First-principles data

Calculations on hexagonal Au3Zn (space group No. 187) with optB88-vdW (remark: without LO-TO splitting) yield a top optical phonon of 219 cm-1. With r2SCAN meta-GGA, we obtain for infinite-layer SrCuO2 (-1.6% biaxial strain in the (001) plane) (remark: without LO-TO splitting) a top optical phonon of 575 cm-1. Experimentally, unstrained SrCuO2 (Cmcm) has a highest zone-centre phonon of 580 cm⁻¹ (single crystal, polarized far-infrared reflectivity fit). With r2SCAN meta-GGA, we obtain for C40 TaSi2 (at 10 GPa) (remark: without LO-TO splitting) a top optical phonon of 437 cm-1. With r2SCAN meta-GGA, we obtain for orthorhombic AlBN2 (space group No. 31) (remark: without LO-TO splitting) a top optical phonon of 997 cm-1. Calculations on cubic Ba2IrZnO6 (space group No. 225) with MACE-MPA-0 (machine-learned potential) (remark: not the ground state; without LO-TO splitting) yield a top optical phonon of 657 cm-1. Calculations on rhombohedral In5Al2As4P3 (space group No. 160) (+6.75% shear strain between [1-100] and [0001]) with HSE06 hybrid DFT (remark: without LO-TO splitting) yield a top optical phonon of 438 cm-1. Calculations on orthorhombic ordered Mn2Ga0.5Al0.5 (space group No. 65) (-1.2% biaxial strain in the (001) plane) with PET-OMat-S (machine-learned potential) (remark: without LO-TO splitting) yield a top optical phonon of 375 cm-1. With PET-OMat-S (machine-learned potential), we obtain for tetragonal FeGa2Te4 (space group No. 111) (-2.4% uniaxial strain along [001]) (remark: not the ground state; without LO-TO splitting) a top optical phonon of 213 cm-1. With DFT (PBEsol), we obtain for rhombohedral ordered PbS0.2Te0.8 (space group No. 166) (remark: without LO-TO splitting) a top optical phonon of 181 cm-1. With DFT (PBEsol), we obtain for tetragonal Ta2Pd (space group No. 129) (at 2 GPa) (remark: without LO-TO splitting) a top optical phonon of 194 cm-1. With DFT (PBEsol), we obtain for rhombohedral TlGaPAs (space group No. 160) (on the lattice of InGaPAs) (remark: without LO-TO splitting) a top optical phonon of 358 cm-1. With SevenNet-l3i5 (machine-learned potential), we obtain for Cd2Hg2SeS2Te (space group Pm) (+2% uniaxial strain along [010]) (remark: without LO-TO splitting) a top optical phonon of 239 cm-1. With DFT (PBEsol), we obtain for trigonal BiGaSeO6 (space group No. 149) (on the lattice of BiGaTeO6) (remark: without LO-TO splitting) a top optical phonon of 626 cm-1. With SG4, we obtain for A15 Cr3Ge (-3% biaxial strain in the (001) plane) (remark: without LO-TO splitting) a top optical phonon of 375 cm-1. With PET-MAD-S 1.6 (machine-learned potential), we obtain for cubic ordered NbW0.5Mo0.5 (space group No. 225) (remark: without LO-TO splitting) a top optical phonon of 200 cm-1. With MACE-MPA-0 (machine-learned potential), we obtain for tetragonal Ag2ZnGa (space group No. 119) (remark: without LO-TO splitting) a top optical phonon of 146 cm-1. Calculations on CuCN (space group R3m) with PET-MAD-S 1.6+D3(BJ) (machine-learned potential) (remark: without LO-TO splitting) yield a top optical phonon of 2112 cm-1. With MEAM (force field), we obtain for hexagonal CrNi5 (space group No. 189) (remark: without LO-TO splitting) a top optical phonon of 285 cm-1. With SevenNet-l3i5 (machine-learned potential), we obtain for monoclinic Mg5NbO6 (space group No. 12) (remark: without LO-TO splitting) a top optical phonon of 601 cm-1. Calculations on tetragonal AgCu2 (space group No. 140) with DFT (PBEsol) (remark: without LO-TO splitting) yield a top optical phonon of 263 cm-1. Calculations on orthorhombic Cu2ZnSiS4 (+0.75% biaxial strain in the (001) plane) with DFT (PBEsol) (remark: without LO-TO splitting) yield a top optical phonon of 503 cm-1. With HSE06 hybrid DFT, we obtain for orthorhombic SiS2 (space group No. 33) (-0.75% biaxial strain in the (001) plane) (remark: without LO-TO splitting) a top optical phonon of 584 cm-1. Experimentally, unstrained SiS2 (bulk chain structure of edge-sharing tetrahedra, Ibam) has a highest zone-centre phonon of 630 cm⁻¹ (Raman). With MACE-MPA-0 (machine-learned potential), we obtain for monoclinic ordered Cd0.75Zn0.25Se0.75Te0.25 (space group No. 8) (-1.5% uniaxial strain along [100]) (remark: without LO-TO splitting) a top optical phonon of 179 cm-1. With PET-OMat-S (machine-learned potential), we obtain for SnGeSi2O8 (space group Cmmm) (remark: without LO-TO splitting) a top optical phonon of 829 cm-1. With r2SCAN meta-GGA, we obtain for monoclinic ordered InSb0.75P0.25 (space group No. 8) (on the lattice of In4As3P) (remark: without LO-TO splitting) a top optical phonon of 360 cm-1. Calculations on Ca2AlTaO6 (space group Fm-3m) (on the lattice of Sr2AlTaO6) with SevenNet-0+D3(BJ) (machine-learned potential) (remark: without LO-TO splitting) yield a top optical phonon of 878 cm-1. Calculations on monoclinic PdAlTe4 (space group No. 12) (-2.4% biaxial strain in the (001) plane) with PET-OMAD-S (machine-learned potential) (remark: without LO-TO splitting) yield a top optical phonon of 298 cm-1. Calculations on CdSnAsSb (space group R3m) (+4.5% uniaxial strain along [0001], other dimensions held) with r2SCAN meta-GGA (remark: without LO-TO splitting) yield a top optical phonon of 216 cm-1. With r2SCAN meta-GGA, we obtain for orthorhombic ordered Cd0.25Hg0.5Zn0.25Te0.25S0.75 (space group No. 38) (+6.75% shear strain between [010] and [001]) (remark: without LO-TO splitting) a top optical phonon of 289 cm-1. With HSE06 hybrid DFT, we obtain for tetragonal BaPtNiAs2 (space group No. 119) (remark: without LO-TO splitting) a top optical phonon of 227 cm-1. With SevenNet-0 (machine-learned potential), we obtain for trigonal Zr4TiMoN6 (space group No. 156) (remark: without LO-TO splitting) a top optical phonon of 501 cm-1. With rVV10, we obtain for monoclinic AgAuCl4 (space group No. 15) (-2% biaxial strain in the (001) plane) (remark: without LO-TO splitting) a top optical phonon of 324 cm-1.